{"compound": "orthorhombic scandium indium nitride Sc₂InN₃", "space_group": "No. 71", "method": "HSE", "calculated lowest direct bandgap [eV]": 2.870}
{"compound": "tetragonal ZrSiO₄", "space_group": "No. 119", "method": "HSE06@PBE", "calculated lowest direct bandgap [eV]": 5.371}
{"compound": "hexagonal YAlO₃", "space_group": "No. 194", "method": "r²SCAN", "calculated lowest direct bandgap [eV]": 4.706}
{"compound": "orthorhombic Ga₃As₂Sb", "space_group": "No. 44", "system": "-1% biaxial strain in the (100) plane", "method": "HSE06@PBE", "calculated lowest direct bandgap [eV]": 0.901}
{"compound": "tetragonal yttrium niobium oxide YNbO₄", "space_group": "No. 115", "system": "on the lattice of ScNbO4", "method": "GW (G0W0 from PBEsol)", "calculated lowest direct bandgap [eV]": 3.431, "lab value": "unstrained YNbO4 (monoclinic fergusonite, C2/c): band gap = 4.55 eV (powder, UV-vis diffuse reflectance)"}
{"compound": "berndtite (SnS₂)", "space_group": "No. 164", "system": "at 1.5 GPa", "method": "LDA", "calculated lowest direct bandgap [eV]": 1.355, "lab value": "SnS2 (CdI2 type, P-3m1) at ambient pressure: smallest direct gap = 2.88 eV (single crystal, forbidden direct transitions, optical absorption)"}
{"compound": "monoclinic ordered Ge₀.₅Si₂.₅N₄", "space_group": "No. 6", "system": "-3% biaxial strain in the (001) plane", "method": "HSE06@PBE", "calculated lowest direct bandgap [eV]": 5.846}
{"compound": "rhombohedral barium zirconium hafnium oxide Ba₂Zr₂Hf₃O₁₂", "space_group": "No. 148", "method": "vdW-DF-cx", "calculated lowest direct bandgap [eV]": 4.404}